Simulation summary

| Compound | Symmetry | Case | Method | Remark | Electron affinity (EA) [eV] | experimental value |
|---|---|---|---|---|---|---|
| α-GeSe | Pnma | 2D sheet, 1-layer | revPBE | - | 3.22 | GeSe (Pnma): electron affinity 4.27 eV (ionisation energy less the band gap) |
| WSeTe | - | neutral tellurium on the selenium site in a sheet, supercell of 36 atoms | GGA-PBEsol | doubtful | 3.90 | - |